crystal  space group  functional  remark  result  measured
CsPdF<sub>3</sub>  P6<sub>3</sub>/mmc  DFT-r2SCAN  -  density 5.64 g/cm³; energy above competing phases 16 meV/atom; cohesive energy 3.61 eV/atom  -
Ta<sub>7</sub>NbS<sub>2</sub>  P4/nmm  r2SCAN+rVV10  -  volume 17.4 Å³ per atom  -
EuSbO4  C2/c  DFT-r2SCAN  -  bulk modulus 139 GPa  -
ScMoF<sub>6</sub>  R-3  r2SCAN+U  the magnetic order is undecided  net moment 0.00 μB per atom  -
Cs5FeO4  I-4  DFT-PBE  -  volume 34.0 Å³ per atom  -
Ra2GaTaO6  Fm-3m  DFT-r2SCAN  -  volume 13.7 Å³ per atom  -
LiTl<sub>2</sub>VO<sub>4</sub>  I-4  DFT-r2SCAN  -  net moment 0.00 μB per atom  -
Cs<sub>2</sub>GdAlO<sub>4</sub>  I-4  DFT-r2SCAN  the magnetic order is undecided  largest atomic moment 6.79 μB; magnetisation 0.50 T; lead of parallel spins over the best other order 0.0 meV per magnetic atom  -
CsCuCd<sub>2</sub>Se<sub>3</sub>  Ama2  DFT-HSE06  -  computed least direct gap 0.73 eV; density 5.39 g/cm³; energy above competing phases 46 meV/atom  -
Mg<sub>4</sub>Mn<sub>5</sub>(AsO<sub>4</sub>)<sub>6</sub>  Pc  r2SCAN+U  the magnetic order is undecided  net moment 0.13 μB per atom  -
zinc blende MgS  -  DFT-PBE  -  volume 23.1 Å³ per atom  MgS (Fm-3m): volume = 17.61 Å³/atom (diffraction)
LuMgTl (10-10)  P-62m  DFT-r2SCAN  -  surface energy 1.18 J/m²  -